Heusler LiAg2Sn (Fm-3m) | PET-MAD-S 1.6 (machine-learned potential) | volume 18.1 Å³/atom; vs experiment: volume 17.90 Å³/atom (293 K, diffraction)
α-LiAlO2, uniaxial [0001] strain of -1.5% | PBEsol | volume 8.1 Å³/atom; vs experiment: unstrained LiAlO2 (P41212): volume 10.52 Å³/atom (diffraction)
ThCr2Si2-type BaFe2As2, biaxially strained by -1.5% in the (001) plane, cell otherwise fixed | PBE (remark: doubtful) | density of states within about 0.2 eV of the Fermi level 0.690 states/eV per atom | energy relative to the unstrained cell 5.706 meV/atom | mean in-plane stress, positive in tension -3.084 GPa
SnGe (P63/mmc) | LDA+SOC | density of states within about 0.2 eV of the Fermi level 0.502 states/eV per atom | mean Fermi velocity 9.875 10⁵ m/s
NbTaC2 (P4/mmm) | PET-MAD-S 1.6 (machine-learned potential) | bulk modulus 235 GPa
Fe3Co2Ni7 (P-4m2), +1.2% biaxial strain in the (001) plane | MEAM (force field) | energy relative to the unstrained cell 2.655 meV/atom | mean in-plane stress, positive in tension 3.076 GPa
LiInTe2 (R3m) | PBE (remark: without LO-TO splitting) | top optical phonon 342 cm-1
cubic LuH2, -2% isotropic strain within the (001) plane | PBEsol+D3(BJ) | density of states within about 0.2 eV of the Fermi level 0.185 states/eV per atom | mean Fermi velocity 7.345 10⁵ m/s | energy relative to the unstrained cell 4.310 meV/atom | mean in-plane stress, positive in tension -3.304 GPa
Cd6S2Se3Te (P31m), +2.4% uniaxial strain along [0001] | PBE+D3 | calculated smallest direct gap 0.727 eV
BaSi6N8 (Imm2), -0.5% isotropic strain within the (100) plane | r2SCAN | longest distance from Si to its first shell of neighbours 1.764 Å | strain normal to the (100) plane 0.308 %
rock salt NaI | revPBE+D3(BJ) | volume 32.3 Å³/atom; vs experiment: volume 33.90 Å³/atom (diffraction)
trigonal Se (P3221) | LDA (remark: doubtful: the gap is so narrow that the bands may be inverted) | mean electron mass 0.05 m_e
rock salt ScN (Fm-3m) | revTPSS | volume 11.5 Å³/atom; vs experiment: volume 10.94 Å³/atom (diffraction)
RuPBr (P-6m2), under 1 GPa | rVV10 | change in volume -6.029 %
AgCu2Al (R3m) | MACE-MPA-0 (machine-learned potential) | energy of formation 0.03 eV/atom
rock salt PbSe (Fm-3m) | PBEsol | shear modulus (Hill average) 30.18 GPa | Young's modulus (Hill average) 76.26 GPa | elastic constant C11 138.6 GPa | elastic constant C12 11.32 GPa | elastic constant C44 17.36 GPa; vs experiment: shear modulus 25.9 GPa (clausthalite), Young's modulus 64.3 GPa (polycrystal, PECS sintered, resonant ultrasound spectroscopy), C11 123.7 GPa (300 K), C12 19.3 GPa (rock salt, 298 K), C44 15.53 GPa (cubic, single crystal, 298 K)